First-principles data

r²SCAN gives δ-AuSn in P63/mmc a volume of 23.0 Å³/atom. In the lab, AuSn (P63/mmc) shows a volume of 22.35 Å³/atom (diffraction).